Task: estimate the PBE+U result for hexagonal Gd2Fe12Si7 (No. 174).
Answer: highest spin moment of any atom 6.970 μ_B

Task: estimate the PBE result for tetragonal Pb2FeBiO6 (No. 123).
Answer: highest spin moment of any atom 3.076 μ_B

Task: estimate the PBE result for tetragonal MnFePd (No. 107) (shear strain of +1.2% between the [001] and [100] directions) (remark: doubtful: differences from other cells or methods may come from unequal k-meshes, smearings or other settings).
Answer: highest spin moment of any atom 2.557 μ_B

Q: What does r²SCAN give for orthorhombic RbNa2CrO3 (No. 62)?
A: The highest spin moment of any atom is 2.870 μ_B.

Task: estimate the r²SCAN result for orthorhombic NdGeSi (No. 74) (-4.5% biaxial strain in (001), no Poisson relaxation).
Answer: highest spin moment of any atom 2.838 μ_B

In the lab, CuCrO2 (R-3m) shows an ordered moment of 2.8 μB (for Cr, give or take 0.2, the largest moment of an elliptical helix, at 5 K, by neutron diffraction, on a single crystal).
Q: What does PW91 give for monoclinic CuCrO2 (copper(I) chromite) (No. 12) (+0.5% (001) biaxial strain)?
A: The highest spin moment of any atom is 2.701 μ_B.

Q: What does r²SCAN give for monoclinic Y2CoTiO6 (No. 14)?
A: The highest spin moment of any atom is 2.560 μ_B.

Task: estimate the PBEsol result for a two-dimensional (2D) nanosheet of CoTiO2Br2 (uniaxial ΔL/L_0 = -2% along the in-plane direction orthogonal to a shortest lattice vector).
Answer: highest spin moment of any atom 2.401 μ_B, total energy per atom referenced to zero strain 3.167 meV per atom and 2D uniaxial stress σ (positive in tension) -2.480 N/m